First-principles data

DFT (r2SCAN) run on zinc-blende AsGa, hydrogen interstitial defect adjacent to a boron-for-gallium substitution, most stable geometry for each charge state finished: lowest principal value of the elastic dipole (positive if it expands the crystal) (charge -1, Fermi level at the valence band top) = -8.7 eV, middle principal value of the elastic dipole (positive if it expands the crystal) (charge -1, Fermi level at the valence band top) = -8.7 eV, highest principal value of the elastic dipole (positive if it expands the crystal) (charge -1, Fermi level at the valence band top) = 0.9 eV
HSE06 (partly with r²SCAN force constants) + T-matrix and Boltzmann transport run on w-AlN, phosphorus-for-aluminum substitution, q = +2, defect density 1×10²⁰ cm⁻³, RTA at 300 K, without phonon-carrier scattering (remark: the same calculation in r2SCAN missed its lab check on dopants that give free carriers; the defect's scattering is probably a little low) finished: phonon frequency (below which 50% of the heat is carried) = 4.2 THz, phonon mean free path (below which 50% of the heat is carried) = 450 nm
r²SCAN+rVV10 run on a-SiO₂ (4.1 OH/nm²), band of the bend of CH bonded to two C (the 5th highest in wavenumber of 6 such; one mode per cell) at the reacting site after the step O-H* + SiPh(OMe)3 → O-SiPh(OMe)2* + MeOH, simulation cell of 1.5 nm² (remark: such values missed their lab check in r2SCAN+rVV10; one small patch, and a learned potential made the glass; the product may have lower forms) finished: harmonic wavenumber = 951 cm-1, harmonic wavenumber with D in place of H = 776 cm-1
harmonic transition-state theory on RPBE//rev-vdW-DF2 run on the reaction Al(N(CH3)2)* + H* → Al* + HN(CH3)2* on Al-terminated γ-TiAl(110) finished: log10 of the forward rate constant in s⁻¹ (200 °C, per site at unit coverages) = -2.1, log10 of the forward rate constant in s⁻¹ (300 °C, per site at unit coverages) = 0.8, log10 of the forward rate constant in s⁻¹ (400 °C, per site at unit coverages) = 2.8, log10 of the backward rate constant in s⁻¹ (300 °C, per site at unit coverages) = 6.4
r²SCAN with HSE06 band edges run on ordered Hf₀.₅Zr₀.₅O₂ (P1̄), silicon-for-hafnium substitution, chemically ordered alloy, elemental reservoirs (Δμi = 0 for all species) (remark: not checked against measurements) finished: formation energy with Fermi level in mid gap = 4.80 eV, most stable charge with Fermi level in mid gap = 0.00 e
ωB97M-V//r²SCAN+rVV10 run on H-terminated Si(001)-(2×1) except at the reaction site, reaction SnCl4(g) → SnCl3* + Cl* (dissociative adsorption) at neighbouring atoms of two dimers in one row (bare Si and bare Si), surface supercell of 2.36 nm² (remark: not checked against measurements) finished: reaction energy (from the separated reactants to the product) = -3.82 eV
PBEsol ΔSCF on r²SCAN+rVV10 geometries run on clean β-Ga₂O₃(010) surface, C atom (in C2H5S; bonded to 2 H, C and S) of reacted EtSH (split into C2H5S (on Ga) and H (on O)), areal coverage of 0.73 per square nanometer (remark: its lab check passed, but had no case like this; the surface is metastable, as it has a lower form; other products may be lower) finished: core-level C 1s binding energy (from the vacuum level of the adsorbate-free surface, calibrated to one measured line) = 290.98 eV
ωB97X-D3(BJ) run on gaseous CoCl2(NH3), name: amminedichlorocobalt finished: Hirshfeld charge on the Co atom = 0.35 e, Hirshfeld charge on each Cl atom = -0.32 e, Hirshfeld charge on the ammine ligand = 0.30 e, Hirshfeld spin population on the Co atom = 2.69, Hirshfeld spin population on each Cl atom = 0.13, Hirshfeld spin population on the ammine ligand = 0.07
r²SCAN+rVV10 run on wurtzite AlN with Hf on 6.25% of the cation sites and compensating vacancies on 2.08% of the cation sites, (0001) film at +2% biaxial strain, one quasi-random Al44Hf3N48 cell, single domain (remark: this method missed its lab check) finished: piezoelectric constant d33,f of a clamped film (along its normal) = 8.38 pm/V
PBEsol ΔSCF on r²SCAN+rVV10 geometries run on bare (110) face of RuAl, surface Al atom (bonded to 6 Ru and 4 Al, and to Si of the adsorbate; 0.1 Å below the adsorbate-free surface's top heavy atom) beside reacted SiMeCl3 (split into CH3Si (on Al and Ru) and 3 × Cl (on Al and Ru)), areal coverage of 1.00 per square nanometer (remark: its lab check passed, but had no case like this; its calibration, in a metal, may not carry over; other products may be lower) finished: core-level Al 2p3/2 binding energy (from the Fermi level, calibrated to one measured line) = 72.01 eV
LAK on r²SCAN geometries run on a-GaZnO (Ga:Zn = 1:5), O atom (bonded to 1 Ga and 2 Zn; 3.71 Å from the defect) at an O vacancy (charge 0; the missing O was bonded to 4 Zn; nearest metals Zn at 1.5 Å, Zn at 1.6 Å, Zn at 2.3 Å, Zn at 2.4 Å and Zn at 3.6 Å) (remark: such values missed their lab check; a learned potential made the glass) finished: quadrupole coupling C_Q of ¹⁷O = 4.32 MHz
transition-state theory on optB88-vdW//r²SCAN+rVV10 (no better than guessing on published processes) run on bare W(110) versus hydroxylated wurtzite ZnO(0001), with 5.6 bridging OH per nm², initial uptake of tetrakis(dimethylamido)hafnium with no inhibitor, precursor at 10 Pa (remark: r2SCAN+rVV10 missed its lab check on sticking probabilities; first steps on ideal surfaces, not a film's selectivity; this approach missed its lab check on selectivity; uptake on W(110) may be too high; uptake on ZnO may be too high) finished: log10 of the uptake rate on W(110) over that on ZnO (150 °C) = 0.0, log10 of the uptake rate on W(110) over that on ZnO (250 °C) = 0.0, log10 of the uptake rate on W(110) over that on ZnO (350 °C) = 0.0
DFT (r2SCAN) run on amorphous indium gallium zinc oxide with an atomic ratio of In:Ga:Zn = 1:2:1, O atom (bonded to 2 Ga and 1 Zn at 1.87 to 1.97 Å), non-defective cell, melt-quench realization 4 (remark: such values missed their lab check; a learned potential made the glass) finished: quadrupole coupling C_Q of ¹⁷O = 5.41 MHz, field-gradient asymmetry η = 0.45
PBEsol (partly with r²SCAN force constants) + T-matrix and Boltzmann transport run on rutile O₂Sn, fluorine-for-oxygen substitution, defect charge +1, conc. 1E20 cm-3, w/o free-carrier scattering, directional avg. (remark: the same calculation in r2SCAN missed its lab check on dopants that give free carriers; the defect's scattering is probably a little low) finished: lattice thermal conductivity at 300 K (free paths limited by boundaries to 20 nm) = 10.3 W/(m K), lattice thermal conductivity at 300 K (free paths limited by boundaries to 100 nm) = 18.9 W/(m K), lattice thermal conductivity at 300 K (free paths limited by boundaries to 1000 nm) = 28.9 W/(m K)
PBE0-D3(BJ)/SMD//B3LYP-D4 with 12 explicit outer waters run on aqueous speciation reaction [Zn(C₃H₂O₄)(H₂O)₄] + H₂O = [Zn(C₃H₂O₄)(OH)(H₂O)₄]^- + H^+, ligand, in any protonation state: malonate (remark: the same calculation in ωB97M-V/SMD missed its lab check; the method's mean absolute error on like measurements is 2.2 log units) finished: pKa at 25 °C = 10.1
rev-vdW-DF2 run on TiSi2 (Fddd), (010) surface, outer planes as cut: Si/Ti/Si/Si at depths of 0.0/0.7/1.4/2.1 Å, axes: 4.8 × 8.3 × 8.5 Å (remark: not checked against measurements) finished: work function = 4.70 eV [experimental value: TiSi2 (Fddd): work function 4.53 eV (photoemission in ultrahigh vacuum)]
DD-r²SCAN run on zinc-blende SiGe (F-43m), Ni on Si's site, an ordered alloy, net spin 2 μB at charge 0 and 1 μB at charge -1 (remark: the same atoms are lower as another defect; the spin is unsure; such values missed their lab check) finished: relaxation energy (charge 0, from the geometry of charge -1) = 0.15 eV, Huang Rhys factor (charge 0, from the geometry of charge -1) = 12, effective phonon energy (charge 0, along the 0/-1 configuration coordinate) = 13 meV, relaxation energy (charge -1, from the geometry of charge 0) = 0.06 eV, Huang Rhys factor (charge -1, from the geometry of charge 0) = 4.3, effective phonon energy (charge -1, along the 0/-1 configuration coordinate) = 13 meV
non-spin-polarized r²SCAN+rVV10//rev-vdW-DF2 in VASP run on acac* → CH₃C(O)CC(CH₃)O* + H* on the Ir(111) surface, acac: acetylacetonate (remark: the same calculation in rev-vdW-DF2 missed its lab check; these minima needn't be the lowest) finished: forward barrier from the local minimum just before the transition state = 0.131 eV, reverse barrier from the local minimum just after the transition state = 0.455 eV
HSE06 (partly with r²SCAN force constants) + T-matrix run on 3C-CSi (F4̄3m), zirconium-for-carbon substitution, neutral, Zr relaxed off-center, resembling a vacancy-interstitial pair (remark: not checked against measurements; from a small supercell, whose images affect the defect strongly) finished: resonant phonon-scattering frequency = 3.3 THz
HISS run on interstitial H near the interface of Al2O3 on As-terminated In0.5Ga0.5As(001), Al₂O₃/In₀.₅Ga₀.₅As(001) interface 2, lower As-terminated In₀.₅Ga₀.₅As face, 1.6 Å away on the In₀.₅Ga₀.₅As side, coordinated by 1 As (q = +1) or 1 As (q = -1) (remark: one site in one model; its depth differs with its charge; the same calculation in HSE06 missed its lab check) finished: transition level above valence band of In0.5Ga0.5As (+1/-1) = 0.69 eV
CCSD(T)//ωB97X-D3(BJ) run on formation of the Mg(NCO)⁺/NCO⁻ ion pair in electron collisions with free Mg(NCO)₂ molecules (remark: not checked against measurements) finished: thermochemical threshold energy at 0 K = 9.00 eV
DFT (r2SCAN) run on Ru (P6₃/mmc), free-standing (101̄0) slab, 0.7 nm thick,, 6-layer slab, Ru-terminated on both sides with an as-cut outer interlayer spacing of 0.78 Å, ordered N adlayer on the top surface at 8.7 atoms/nm² (remark: magnetic here, unlike the bulk, perhaps spuriously) finished: height of N above the film's highest atom = 0.86 Å, shortest distance from adsorbed N to Ru = 1.90 Å
ωB97M-V/SMD//B3LYP-D4 run on aqueous-phase oxidation of InCl₂(H₂O)-PH₂ (a model cluster for InP) with H₂O₂ at the In-P bond, 3 additional explicit water molecules, 1 M etchant, stepwise oxidation (remark: this method missed its lab check; the change with temperature is unreliable; probably too high, as this functional overestimates saddles with a long O-O bond; the metal has fewer neighbors than in many solids, so may react far more easily than its film; the metal may hold too few waters; ωB97M-V's barriers on metals are below measured ones) finished: Gibbs energy barrier at 80 °C (largest rise from the reactants or any minimum reached first) = 122.7 kJ/mol, log10 of the Eyring rate per bond in s⁻¹ (80 °C, 1 mol/L of etchant) = -5.3
hybrid DFT (HSE06) run on N vacancy near the interface of Si₃N₄ on the polar faces of GaN, a-Si₃N₄/GaN(0001) Ga-face, interface 1, 5.5 Å into the a-Si₃N₄, site bonded to 3 Si (remark: one site in one model; shallow levels aren't counted; includes a wider rearrangement of the stack; the defect moves or rebonds away from this site) finished: stable charge with the Fermi level at the VBM of GaN = 1 e, stable charge with the Fermi level at the CBM of GaN = -1 e